Calculated properties

Compound & Space group & Functional & Result & experimental value \\
\hline
Cr$_8$O$_{21}$ & P1, triclinic & HSE06 & calculated E$_g$^dir 2.62 eV & - \\
Ag$_2$KPS$_4$ & I$\bar{4}$2m, tetragonal & HSE06 & calculated band gap E$_g$ 2.23 eV & optical gap 2.92 eV (at an unstated temperature, from a Tauc plot) \\
BaCu$_2$GeSe$_4$ & P3$_1$21, trigonal & r2SCANh & E$_{form}$ -0.90 eV/atom & - \\
delafossite CuFeO2 & R-3m & r2SCAN+U, at 300 K with vibrations & V(300 K) from r2SCAN+U including phonons 11.57 Å3/atom & volume 11.41 Å³/atom (diffraction) \\